Crystal	Symmetry	System	Theory	Remark	Result	measured
C4H20B4Cl2N2O6	P-1	at 2 GPa	HSE06+D3	-	calculated Eg (direct) 5.369 eV	-
Li2ZnGeSe4	No. 31	-	GW (G0W0@r2SCAN)	-	calculated Eg (direct) 2.899 eV	Li2ZnGeSe4 (monoclinic, Pc): band gap = 2.5 eV (approximate value)
LuGaB2O6	R-3	-	TASK	-	calculated Eg (direct) 7.192 eV	-
C4H3BrN2	No. 14	at 6 GPa	DD-PBE0	-	calculated Eg (direct) 4.952 eV	-
C16H12Te2	P21/c	-	HSE06+D3	-	calculated Eg (direct) 1.779 eV; reciprocal of the direction-averaged inverse hole effective mass 2.713 m_e	-
Au2CdGeS3Se	Cm	-	HSE06	-	calculated Eg (direct) 1.431 eV	-
TlZnCdBO3Cl2	No. 146	at 0.5 GPa	PBEsol0	-	calculated Eg (direct) 6.074 eV	-
ordered Mg0.5Zn0.5S	No. 26	-1.2% uniaxial strain along [010]	HSE06	-	calculated Eg (direct) 3.830 eV; reciprocal of the direction-averaged inverse hole effective mass 0.707 m_e; E_strained − E_unstrained 0.741 meV/atom; uniaxial stress (+ tensile, − compressive) -0.907 GPa	-
BaAg2GeS3Se	No. 4	-1% biaxial strain in the (100) plane	mBEEF	-	calculated Eg (direct) 1.098 eV	-
Au2CdSiS3Te	No. 8	-	HSE06	-	calculated Eg (direct) 1.357 eV; reciprocal of the direction-averaged inverse hole effective mass 0.427 m_e	-
SrGaTaO5	C2/c	-	mBEEF	-	calculated Eg (direct) 4.105 eV	-
Bi2InS4I	No. 12	+3% biaxial strain in the (001) plane	HSE06	-	calculated Eg (direct) 2.044 eV	-
Na2ScBiSe2S2	No. 10	-	LDA	-	calculated Eg (direct) 1.746 eV	-
benzene (C6H6)	No. 61	+1.5% biaxial strain in the (010) plane	MN12-SX	-	calculated Eg (direct) 5.377 eV	unstrained C6H6 (Pbca): band gap = 7.6 eV (lower end of the quoted range of measured gaps)
Ba3Y2MoO9	P-3m1	-	LDA	-	calculated Eg (direct) 2.019 eV	-
SbN2F5	No. 71	-	DD-PBE0	-	calculated Eg (direct) 10.52 eV	-
Mg2Hg5STe6	No. 8	-	HSE06	-	calculated Eg (direct) 0.675 eV	-
H4CdO2F2	No. 12	-	PBE0-1/3	-	calculated Eg (direct) 7.703 eV	-
Al2PAs	R3m	-1.6% biaxial strain in the (10-10) plane	evGW0@r2SCAN	-	calculated Eg (direct) 3.040 eV	-
InSnTe (indium tin telluride)	No. 166	-	revPBE0	doubtful	calculated Eg (direct) 0.679 eV	-
UCu2P2O10	No. 12	+3% biaxial strain in the (010) plane	HSE03	-	calculated Eg (direct) 3.489 eV; largest atomic spin magnetic moment 0.785 μB	-
Cs2TiClBr5	No. 107	-	LAK	-	calculated Eg (direct) 1.952 eV	-
La2AsPO8	I-4	+1% uniaxial strain along [100]	HSE06	-	calculated Eg (direct) 6.537 eV; E_strained − E_unstrained 0.435 meV/atom; uniaxial stress (+ tensile, − compressive) 1.108 GPa	-
Mg2Ga2O5	P63/mmc	-	r2SCAN	-	calculated Eg (direct) 3.135 eV	-